Computed values

Ni1 Ru1 Ta1 Zn1 (F-43m) by LDA → enthalpy of formation -0.24 eV atom⁻¹
Ir1 Sr1 Ta1 (P4/nmm) by r2SCAN → phonon-limited in-plane resistivity ρab at 300 K 13.02 uOhm cm, c-axis ρe-ph at 300 K 137.5 uOhm cm, electron-phonon coupling parameter 0.245, electronic mean free path ℓ at 300 K 9.316 nm
Cu3Au-type TiIr3 by r2SCAN → density 18.16 g/cc, mean distance to the closest neighbouring atom 2.723 Å, cell length a 3.851 Å, average of the 12 shortest interatomic distances from the Ir site 2.723 Å [measured: a = 3.85 Å (AuCu3 type)]
L12 Pt3Al, -1.6% (110) biaxial strain by LDA → V/N 14.0 Å^3/atom
InAl3N2As2 (P3m1) by HSE12s → frequency of the lowest Γ-point optical mode (negative values denote imaginary frequencies) 58.55 cm-1
MnCo2FeN (P4/mmm) by PET-OMat-S (machine-learned potential) → enthalpy of formation -0.07 eV atom⁻¹
Mo4Al3Pt (Fmm2) by SevenNet-l3i5 (machine-learned potential) → V/N 15.5 Å^3/atom
Hg1 Mg1 Te4 Zn2 (P-4m2) by PBEsol → stiffness matrix element C13 36.80 GPa, stiffness matrix element C33 59.68 GPa, stiffness matrix element C44 22.58 GPa, polycrystalline Poisson's ratio ν (Hill average) 0.328, longitudinal sound velocity vl (polycrystalline) 3.386 km s⁻¹, aggregate shear-wave velocity VS 1.712 km s⁻¹
Sc2 Se3 (C2/m) by LDA (remark: doubtful: the gap is so narrow that the bands may be inverted) → mh* (harmonic average over directions) 0.274 m_e
Mo3 Pd2 V3 (R32) by PBEsol (remark: without LO-TO splitting) → highest optical phonon frequency at Γ 279 cm-1
Al1 Cd1 La1 Y1 (F-43m) by AM05 → V/N 26.1 Å^3/atom
TaMo (Fd-3m) by r2SCAN (remark: without LO-TO splitting) → highest optical phonon frequency at Γ 229 cm-1
MoVSi (P4/nmm) by OFR2 → V/N 13.7 Å^3/atom
O1 Zn1, -1.2% (10-10) biaxial strain by rigid-ion Morse (force field) (remark: without LO-TO splitting) → highest optical phonon frequency at Γ 665 cm-1 [measured: unstrained O1 Zn1 (P63mc): highest zone-centre phonon 551.7 cm⁻¹ (single crystal, 10 K, inelastic neutron scattering)]
NaN3 (R-3m) by PBEsol → cell length a 3.637 Å, lattice constant c 15.26 Å, density 1.853 g/cc, mean distance to the closest neighbouring atom 1.512 Å [measured: a = 3.637, c = 15.209 Å (CsCl2I type), density 1.846 g/cm³ (F5_1, trigonal)]
Sr2NiCuSb2 (P-6m2), -1.2% biaxial strain in the (0001) plane by HISS+SOC → V/N 25.3 Å^3/atom
LiTiRhPb (F-43m), at 5 GPa by rev-vdW-DF2 → theoretical direct band gap 1.395 eV
beta-Fe2Ge by r2SCAN → magnetic moment 1.61 μB/atom
Cu1 Pt1 Zr4 (Cmmm) by MACE-MPA-0 (machine-learned potential) → B0 144 GPa
NaGaSTe (Cc) by r2SCAN → V/N 27.7 Å^3/atom
AgAlSSe (I212121) by r2SCAN → cell length a 5.763 Å, b lattice parameter 5.959 Å, lattice constant c 10.63 Å, density 4.474 g/cc, mean distance to the closest neighbouring atom 2.372 Å
epsilon-Co3N, -1.5% (11-20) biaxial strain by HISS (remark: doubtful: the cell isn't fully relaxed) → average DOS within approximately ±0.2 eV of the Fermi level 0.212 states/eV per atom, near-EF spin polarization -29.72 %, maximum local spin moment 2.315 μ_B, energy relative to the unstrained structure -20.94 meV per atom, mean biaxial stress (tension positive) 4.486 GPa
FrCsIn2S4 (C2) by r2SCAN → density 4.132 g/cc, mean distance to the closest neighbouring atom 2.785 Å, b lattice parameter 12.18 Å, lattice constant c 6.454 Å, conventional unit cell angle β 115.9 degrees, Fr–neighbour distance averaged over the 6 closest atoms 3.755 Å
Cu1 Mo1 (P4/mmm) by r2SCAN → density 9.724 g/cc, mean distance to the closest neighbouring atom 2.573 Å, cell length a 2.573 Å, lattice constant c 4.112 Å, average of the 12 shortest interatomic distances from the Cu site 2.688 Å
Co4 Ta1 W1 (Cmmm), at the lattice parameters of TaWMo4 by HSE12s → theoretical E_gap 0.00 eV
K5PS (P4/mmm) by PET-OMat-S (machine-learned potential) → B0 16 GPa
F6 In1 Ni1 (R-3), uniaxial strain ε = +1.5% along [0001] by HSE06 (remark: doubtful: the run may have ended in a false, metastable or unconverged electronic or spin state) → maximum local spin moment 0.913 μ_B
Cd3 Nd1 (Fm-3m) by HSE12 (remark: not the ground state) → theoretical E_gap 0.00 eV
ZrWS2Te2 (P3m1), at 6 GPa by r2SCAN+rVV10 (remark: without LO-TO splitting) → highest optical phonon frequency at Γ 400 cm-1
Br2 Se2 Ti1 (C2/m) by BEEF-vdW (remark: doubtful) → CBM effective mass 2.14 m_e
In5GaAs3PSb2 (P1), +2.4% biaxial strain in the (010) plane by r2SCAN+D3(BJ)-ATM → energy relative to the unstrained structure 7.513 meV per atom, mean biaxial stress (tension positive) 1.709 GPa
Cd4 Se1 Te3 (P-4m2) by PBEsol+D3 → theoretical E_gap 0.44 eV